CaLaSe2 [P4/mmm, tetragonal], -0.75% biaxial strain in the (001) plane by LDA → cell volume per atom 25.6 A^3/atom
C8H26B2N4 [P-1, triclinic] by r²SCAN+D3(BJ) → cell volume per atom 7.4 A^3/atom
TiSiO4 (titanium orthosilicate) [Cmmm, orthorhombic] by MACE-MPA-0 (machine-learned potential) → cell volume per atom 9.3 A^3/atom
SrAuAs [P-6m2, hexagonal], at 2 GPa by PBEsol → cell volume per atom 23.4 A^3/atom
K2CdGeSe3S [Cmc21, orthorhombic] by HSE06 → cell volume per atom 27.6 A^3/atom
SrOsFeO6 [P-31m, trigonal] by PBEsol (remark: not the ground state) → cell volume per atom 13.2 A^3/atom
Sr10N4SeS3 [P1, triclinic], -2% biaxial strain in the (010) plane by r2SCAN → cell volume per atom 24.8 A^3/atom
RbAuF6 [R-3, rhombohedral] by PBEsol → cell volume per atom 16.1 A^3/atom
In4NAs3 [Pmm2, orthorhombic], +0.75% biaxial strain in the (001) plane by PBEsol → cell volume per atom 24.5 A^3/atom
hcp Cu [P63/mmc] by PBEsol → cell volume per atom 11.4 A^3/atom; vs measured: Cu (Fm-3m): volume 11.83 Å³/atom (diffraction)
RbK2Tl3I6 [C2/m, monoclinic] by PET-OMAD-S (machine-learned potential) → cell volume per atom 42.8 A^3/atom
PbPr2Sc2O7 [I4/mmm, tetragonal], at 4 GPa by PET-OMat-S (machine-learned potential) → cell volume per atom 14.0 A^3/atom
fct CoPt by r2SCAN → cell volume per atom 13.4 A^3/atom; vs measured: volume 13.34 Å³/atom (diffraction)
MoMg6 [Fm-3m, cubic] by MS-PBEl → cell volume per atom 22.4 A^3/atom
rhombohedral LaAlO3 [R-3c], +1% biaxial strain in the (10-10) plane by HSE06 → cell volume per atom 10.9 A^3/atom; vs measured: unstrained LaAlO3 (R-3c): volume 10.85 Å³/atom (diffraction)
Sr3Ag2Zn2P4 [P-3m1], +2.4% biaxial strain in the (10-10) plane by r2SCAN → cell volume per atom 23.1 A^3/atom
CaPtP6 [C2/m, monoclinic] by PET-OMat-S (machine-learned potential) → cell volume per atom 21.4 A^3/atom
Ta2Co2AlAs [I-42d, tetragonal] by HSE06 → cell volume per atom 15.0 A^3/atom
Y5O [R-3m, rhombohedral] by PBEsol → cell volume per atom 25.3 A^3/atom
Na2ZrSeO6 [R-3, rhombohedral], -1% biaxial strain in the (0001) plane by MS1 → cell volume per atom 11.1 A^3/atom
monoclinic Nb12O29, -0.8% biaxial strain in the (100) plane by SevenNet-l3i5 (machine-learned potential) → cell volume per atom 14.6 A^3/atom; vs measured: unstrained Nb12O29 (C2/m): volume 13.96 Å³/atom (diffraction)
HfSeTe [P3m1, trigonal] by rVV10 → cell volume per atom 28.6 A^3/atom
FeNi3 [I4/mmm, tetragonal] by MACE-MPA-0 (machine-learned potential) → cell volume per atom 11.2 A^3/atom; vs measured: FeNi3 (Pm-3m): volume 11.14 Å³/atom (diffraction)
TaW3 [Immm], -3% biaxial strain in the (100) plane by r2SCAN → cell volume per atom 15.8 A^3/atom